Computed values

[HSE06] NaSr2NiCl3 (space group P4/mmm, No. 123): calculated band gap E_g = 1.80 eV
[an estimate of Ce³⁺'s light (PBEsol ΔSCF and a learned potential's force constants, scaled to measurement)] BaSr2AlO4F (space group I4/mcm): estimated Ce³⁺ 5d→4f emission energy = 3.22 eV
[r2SCAN] PaGa3 (space group P6_3/mmc, No. 194): volume per atom = 19.0 Å³ per atom
[r²SCAN+rVV10] SnGeS4 (space group Pban): volume per atom = 24.1 Å³ per atom
[r²SCAN+U] La3Fe2CrO9 (space group I212121): volume per atom = 12.0 Å³ per atom
[r²SCAN+rVV10] Ge9Se16F4 (space group I-4): volume per atom = 25.0 Å³ per atom
[HSEsol] Ag16Cd8RuSi7Se24S8 (space group Cm, No. 8): E_f = -0.44 eV atom⁻¹
[r2SCAN] Fe2Rh3Zn (space group P-3m1), (0001) surface: electron work function = 4.48 eV